DFT results

Formula, Space group, Case, measured, Theory, Result
rhombohedral ordered Ga0.5In0.5N, R3m, -, -, PBEsol, wavenumber of the lowest-lying optical phonon at the Brillouin zone centre (negative if imaginary) 102.5 cm-1
TiRhNiAl, P4mm, -, -, MACE-MPA-0 (machine-learned potential), G_H 55.08 GPa; aggregate Young's modulus Y (VRH) 149.9 GPa; single-crystal elastic constant C11 210.8 GPa; single-crystal elastic constant C12 163.3 GPa; single-crystal elastic constant C13 156.3 GPa; single-crystal elastic constant C33 247.6 GPa
2H-MoSSe, P63mc, +2% biaxial strain in the (0001) plane, -, HSE06@PBE, calculated E_g^dir 1.800 eV
tetragonal ordered Ga0.5Al0.5Sb, P-4m2, -, -, PET-OMAD-S (machine-learned potential), compression modulus 48 GPa
hexagonal Au2CuIn, P-6m2, -, -, PBE, calculated band gap E_g 0.0 eV
tetragonal Ti4CN2, I4/mmm, -, -, PET-MAD-S 1.6 (machine-learned potential), "single-crystal elastic constant C44 137.0 GPa; Voigt-Reuss-Hill Poisson ratio ν_VRH 0.221; speed of sound (longitudinal, polycrystalline) 8.808 km/s; transverse wave speed c_T in a polycrystalline solid 5.269 km/s; Θ_D (elastic) 780.8 K"
NbVB, P3m1, -, -, r²SCAN, density ρ 6.548 g/cm3; mean distance to the closest neighbouring atom 2.160 angstrom; cell parameter a 3.074 angstrom; lattice parameter c 4.792 angstrom; mean distance between the boron site and the 6 closest atoms 2.184 angstrom
HfNi2Si2, I4/mmm, -, -, r²SCAN, calculated band gap E_g 0.0 eV
orthorhombic WZrTi2N2, Amm2, on the lattice of HfZrTi2N2, -, PBEsol+SOC, calculated band gap E_g 0.0 eV
rhombohedral NaTlO2, R-3m, -2% biaxial strain in the (0001) plane, -, PBEsol, strain energy per atom 7.622 meV per atom; direction-averaged in-plane stress σ_ip (positive for tension) -4.492 GPa
orthorhombic OsB2, Pmmn, +2.4% biaxial strain in the (010) plane, -, r²SCAN, D(E) averaged from about 0.2 eV below to about 0.2 eV above E_F 0.203 states/eV per atom; ħω_p (directional average) 4.535 eV; directionally averaged resistivity–mean free path product 15.37 10⁻¹⁶ Ω m²; strain energy per atom 21.55 meV per atom; direction-averaged in-plane stress σ_ip (positive for tension) 15.01 GPa
KO3Cl phase II, R3m, -, KO3Cl (P21/m): band gap = 8.0 eV (reflection and photoemission yield spectra), PBE+D3(BJ), calculated band gap E_g 5.0 eV
tetragonal CdCu2S2, I4/mmm, -, -, PBEsol, atomic volume 16 Å³/atom
orthorhombic BN, Fmm2, -0.5% biaxial strain in the (010) plane, unstrained BN (F-43m): volume = 5.91 Å³/atom (diffraction), rev-vdW-DF2, atomic volume 9 Å³/atom
tetragonal HfSiO4, I4_1/amd, -, HfSiO4 (amorphous): band gap = 6.0 eV, PBE0@PBE, calculated band gap E_g 8.2 eV
hexagonal Ru3Ni, P-6m2, -, -, PET-OMAD-S (machine-learned potential), compression modulus 290 GPa